DFT results

DFT-r2SCAN run on CaPdCuGa2 (space group I-4m2), at 5 GPa finished: volume = 17.3 Å³/atom
SevenNet-l3i5 (machine-learned potential) run on MgSc₂Zr (space group P4/mmm) (remark: doubtful: it relaxed to a cell whose proportions differ from the given one's by over 8%; without LO-TO splitting) finished: top optical phonon = 161 cm-1
HSE12 run on TiZr₂C₂ (space group Immm), (001) plane strained biaxially by +1% finished: density of states within about 0.2 eV of the Fermi level = 0.356 states/eV per atom, energy relative to the unstrained cell = 3.925 meV/atom, mean in-plane stress, positive in tension = 4.298 GPa
DFT-r2SCAN run on Cu₂HgIn₂Se₅ (space group Cm) finished: density = 6.196 g/cm³, mean distance to the nearest neighbour = 2.475 Å, lattice constant a = 21.67 Å, lattice constant b = 4.162 Å, lattice constant c = 5.873 Å, β of the conventional cell = 105.6 °
DFT-PBEsol run on B1 yttrium mononitride, uniaxial strain ε = -0.75% along [001] finished: reflectance at 589 nm = 28.42 %, refractive index at 589 nm = 2.830, extinction coefficient at 589 nm = 1.070, refractive index at 193 nm = 2.513, extinction coefficient at 193 nm = 1.267
DFT-PBEsol run on LaCrH₆ (space group R3̄m) (remark: not the ground state) finished: net moment = 0.38 μB/atom
DFT-HSE06 run on Rb₃RhH₆ (space group Fm3̄m), at 3 gigapascals finished: calculated smallest direct gap = 4.847 eV, median energy of the optical transitions = 9.063 eV
SevenNet-l3i5 (machine-learned potential) run on Ba₄HgPb₂ (space group R3̄m) (remark: without LO-TO splitting) finished: top optical phonon = 75 cm-1
DD-RSH-CAM run on NaLiPb₂Cl₆ (space group R3), in the NaLiSn₂Cl₆ lattice finished: calculated smallest direct gap = 6.063 eV
DFT-PBEsol run on Mg6TiO8 (space group Fm-3m) finished: volume = 10.0 Å³/atom
DFT-PBEsol run on FeCoSi (space group P3m1) finished: lattice constant a = 3.901 Å, lattice constant c = 4.813 Å, density = 7.481 g/cm³, mean distance to the nearest neighbour = 2.365 Å, shortest distance from Co to its first shell of neighbours = 2.344 Å, longest distance from Co to its first shell of neighbours = 2.844 Å
HSE06+D3 run on C7H6ClNO2 (space group P-1), at 4.5 GPa finished: volume = 8.7 Å³/atom; vs experiment: C7H6ClNO2 (P-1) at ambient pressure: volume 10.99 Å³/atom (293 K, diffraction)
TPSS run on C₂₀H₁₆ (space group P1̄), at 1.5 gigapascals finished: mean electron mass = 4.13 m_e
DFT-PBEsol run on RuCo₃ (space group P4/mmm), in the MnCo₃ lattice finished: calculated band gap = 0.00 eV
DFT-r2SCAN run on TlPbCl3 (space group Pnma) finished: calculated band gap = 3.29 eV
revPBE0 run on MgHg₂Zn₂Se₅ (space group C222₁) finished: calculated band gap = 1.82 eV
MACE-MPA-0 (machine-learned potential) run on CoFe₃N₄ (space group Pmm2) finished: volume = 9.4 Å³/atom
DFT-r2SCAN run on CaPb2Hf3O9 (space group Cmmm), at 3 GPa finished: volume = 13.6 Å³/atom
DFT-PBEsol run on chalcopyrite magnesium silicon arsenide (space group I4̄2d), (100) plane strained biaxially by -1.5% finished: volume = 23.0 Å³/atom
HSE06+D3 run on α-oxygen, at 3 gigapascals (remark: doubtful) finished: hole mass (harmonic mean over directions) = 3.527 m_e
PET-OMAD-S (machine-learned potential) run on CsGeBiI₆ (space group P312) (remark: without LO-TO splitting) finished: top optical phonon = 146 cm-1
HSE06+D3 run on In₂O₂ClBr (space group Pmm2) finished: volume = 20.8 Å³/atom
r2SCAN+rVV10 run on ordered MoTe₁.₂₅S₀.₇₅ (space group Cm) finished: volume = 22.9 Å³/atom
DFT-r2SCAN run on Mg2Y3Al (space group P-3m1) finished: volume = 26.0 Å³/atom